formula  symmetry  system  theory  remark  result  experimental value
(110) tetragonal NbW4Mo5 surface  P4/mmm, #123  8.9 Å film  PBEsol  -  surface energy 3.24 J/m2  -
orthorhombic Pd2Ni3GeSi3  Amm2, #38  -  WC  -  formation energy -0.43 eV/atom  -
hexagonal HfRh3Ge2  P63/mmc, #194  neutral Rh vacancy defect (14-fold site), 36-atom cell  r2SCAN  -  mean outward shift of the defect site's first shell of neighbours -0.021 Å; largest shift of a host atom 0.080 Å  -
(110) orthorhombic CaRhBi surface  Pnma, #62  7.9 Å film  HSE06  -  computed band gap 0.00 eV  -
PdIn2  Fm-3m  (111) surface, 7.3 Å film  r2SCAN  -  surface energy 0.82 J/m2  -
chalcopyrite ZnGeP2  I-42d  Sn substituting for Ge, 1 in 16  r²SCAN+SOC  -  computed widest gap near the Fermi level 1.421 eV; computed gap between filled and empty levels 1.421 eV  undoped ZnGeP2 (I-42d): band gap 2.0 eV (single crystal, absorption edge and electroreflectance)
monoclinic ScZr4  C2/m, #12  neutral H interstitial defect, 30-atom cell  r²SCAN+SOC  -  density of states within about 0.4 eV of the Fermi level 1.336 states/eV per atom  -
LaCuO3  R-3c  Bi substituting for Cu, 1 in 8  r²SCAN+SOC  doubtful: it includes the strain energy of another functional's geometry  substitution energy 0.40 eV  -
orthorhombic Ca2Pt2Ge  Fdd2, #43  neutral Pt vacancy defect, 30-atom cell, from the pure elements  r2SCAN  -  formation energy 2.16 eV  -
cubic Rb2NaAlH6  Fm-3m, #225  neutral native H interstitial, 40-atom cell  SCAN0  -  computed widest gap near the Fermi level 2.061 eV; computed gap between filled and empty levels 1.705 eV; net spin moment of the cell 1 μB; largest spin moment on one atom 0.107 μB  -
Cu3SbTe4  I-42m  (100) surface, 9.0 Å film  LDA  doubtful: it includes the strain energy of another functional's geometry  surface energy 0.62 J/m2  -
(010) monoclinic KHO surface  P21/c, #14  9.8 Å film  r2SCAN  -  distance between the film's outermost nuclei 9.201 Å; shortest distance between two atoms 0.962 Å  -
Ga2PAs  -  (110) film, about 10 Å thick, with Sb for the outermost As  HISS  -  electron affinity 3.84 eV  -
(100) tetragonal NaBaAgSnSe4 surface  I-4, #82  11.1 Å film  mBEEF  -  computed smallest direct gap 1.807 eV  -
trigonal Ti6Ta2Mo  P-3, #147  neutral Ti antisite on the Ta site, 27-atom cell  PBEsol  -  density of states within about 0.4 eV of the Fermi level 1.177 states/eV per atom  -
tetragonal ZrPd5Zn4  P4/mmm, #123  In-for-Zn substitution (site 2 of 2), 1 in 16  r2SCAN  -  density of states within about 0.4 eV of the Fermi level 0.425 states/eV per atom  -